With vdW-DF3-opt2, we obtain for orthorhombic copper germanium selenide (No. 44) a near-Fermi-level density of states (DOS, window half-width ≈ 0.4 eV) of 0.207 states/eV per atom.
Calculations on Si substituting for Ge in TiRh4Zn2Ge (P4/mmm) (1 in 4) with hybrid DFT (HSE06) yield a near-Fermi-level density of states (DOS, window half-width ≈ 0.4 eV) of 0.226 states/eV per atom.
With hybrid DFT (HSE06), we obtain for the Ni6Sc2Si(110) surface (No. 12) (8.6 Å thick film) a theoretical energy gap of 0.00 eV.
Calculations on the ordered In0.25Al0.75P0.5As0.5(010) surface (No. 8) (8.0 Å thick film) with PET-MAD-S 1.6 (machine-learned potential) yield a surface energy σ of 0.82 J/m².
With DSH, we obtain for Mn_Fe in FeCaSbO5 (No. 15) (substitution level 1/4) a theoretical widest band gap in the vicinity of the Fermi level of 4.753 eV, a theoretical HOMO-LUMO gap of 4.753 eV, a total spin moment per cell of 1 μB and a largest on-site spin moment of 4.220 μB.
With DFT (r2SCAN), we obtain for Au4LiPd2 (Immm) a heat of formation of -0.25 eV per atom.
Calculations on the (110) surface of ZrTi2V2N5 (I4/mmm) (8.5 Å film) with DFT (r2SCAN) yield a surface energy σ of 1.21 J/m².
Calculations on ordered InP0.25As0.25Sb0.5 (No. 121) with DFT (r2SCAN) yield a cell length a of 6.276 angstrom and a lattice parameter c of 12.59 angstrom.
With r2SCAN+rVV10, we obtain for the PbMgSe2(11-20) surface (No. 160) (8.0 Å thick film) a CBM depth below vacuum of 3.02 eV.
With r2SCAN+rVV10, we obtain for Zn_Cu in Al4Cu4La3 (No. 121) (substitution level 1/12) (remark: doubtful: it includes the strain energy of another functional's geometry) a substitutional energy of -0.18 eV.
Calculations on Zr2In3Tl5Te8 (No. 1) with SCAN0 (remark: doubtful: it includes the strain energy of another functional's geometry) yield a mixing energy relative to Tl4ZrTe4 and In4ZrTe4 in the C2/m structure of -5.846 meV per atom.
Calculations on VNbO5 (No. 2) with DFT (r2SCAN) (remark: doubtful) yield an effective mass of electrons of 1.60 m0.
Calculations on ordered MgGe0.5Si0.5O3 (No. 14) with DFT (LDA) (remark: doubtful: it includes the strain energy of another functional's geometry) yield a heat of formation of -2.78 eV per atom.
With DFT-PBEsol, we obtain for the ordered AlP0.5Sb0.5(110) surface (No. 122) (4.1 Å thick film) a CBM depth below vacuum of 3.79 eV.
Calculations on ordered BiOBr0.5I0.5 (No. 99) with mTASK yield an effective mass of electrons of 0.38 m0.
Calculations on the (11-20) surface of IrO3 (R-3c) (9.6 Å film) with hybrid DFT (HSE06) yield a theoretical energy gap of 0.00 eV.
Calculations on Nb4CoAs (P4/mcc) with DFT (r2SCAN) yield a heat of formation of -0.32 eV per atom.
With DFT (r2SCAN), we obtain for Mn substituting for Ir in Y2Ir3Zn (R-3m) (1 in 12) a substitutional energy of 0.65 eV.
With DFT (r2SCAN), we obtain for the IrCs4O4(010) surface (No. 12) (6.7 Å thick film) a CBM depth below vacuum of 0.45 eV.
With hybrid DFT (HSE06), we obtain for neutral V_Ru in RuLi4H6 (No. 167) (44-atom supercell, elemental reference states) (remark: doubtful: it includes the strain energy of another functional's geometry) a ΔEf of 8.06 eV.
Calculations on P_Se in ZrGeSeTe3 (No. 36) (substitution level 1/6) with r2SCAN+D3(BJ) yield a cell length a of 3.914 angstrom, a b-axis lattice constant of 16.95 angstrom, a lattice parameter c of 10.47 angstrom, an average nearest-neighbor distance at the 3-coordinate dopant site of 2.521 angstrom and a relative change in volume per atom of -0.776 %.
With r2SCAN+rVV10, we obtain for the (001) surface of Fe4Pt3Pd2 (C2/m) (15.3 Å film) a near-Fermi-level density of states (DOS, window half-width ≈ 0.2 eV) of 0.673 states/eV per atom, a spin polarization around the Fermi energy of -59.76 % and a largest on-site spin moment of 3.476 μB.
With DFT-PBEsol, we obtain for the VGeSb(100) surface (No. 129) (9.0 Å thick film) a vacuum work function of 4.49 eV.
Calculations on a film, in (110) orientation, of MgSbSe2Br (roughly 11 angstroms thick, using the ordered phase's crystallographic axes, outermost bromine atoms replaced by iodine) with DFT-PBEsol yield a theoretical Eg (direct) of 1.682 eV.
With DFT-PBEsol, we obtain for neutral Co_Ag in AgCoMo6 (No. 200) (32 atoms per supercell) (remark: doubtful) a total spin moment per cell of 6.534 μB.
With DFT (r2SCAN), we obtain for the Ni5V(110) surface (No. 12) (6.3 Å thick film) a mean NN distance of 2.393 angstrom, a height difference between the highest and lowest nuclei in the film of 5.059 angstrom and a shortest interatomic distance of 2.367 angstrom.
Calculations on Pb_Sn (site 2 of 8) in Sn8Si7C (No. 8) (substitution level 1/24) with SCAN+rVV10 (remark: doubtful: it includes the strain energy of another functional's geometry) yield a substitutional energy of 0.54 eV.
With hybrid DFT (HSE06), we obtain for the (110) surface of MgHgS2 (Pmc21) (10.6 Å film) a mean NN distance of 2.419 angstrom, a height difference between the highest and lowest nuclei in the film of 8.696 angstrom and a shortest interatomic distance of 2.342 angstrom.
With DFT (r2SCAN), we obtain for the Sn2Ag3Au4(110) surface (No. 12) (7.7 Å thick film) a vacuum work function of 4.54 eV.
With DD-PBE0, we obtain for AgCNS (No. 58) a theoretical widest band gap in the vicinity of the Fermi level of 4.511 eV and a theoretical HOMO-LUMO gap of 4.511 eV. Experimentally, AgCNS (C2/c) has a band gap of 3.4 eV (powder, nanostructure, diffuse reflectance).
Calculations on the BiGaPd2Ti2(110) surface (No. 122) (4.3 Å thick film) with hybrid DFT (HSE06) yield a theoretical Eg (direct) of 0.322 eV.
With DFT-PBEsol, we obtain for neutral V_P (next to 3 Ga and 1 In) in Ga4In3P4As3 (No. 160) (42-atom supercell, elemental reference states) (remark: doubtful) a ΔEf of 2.75 eV.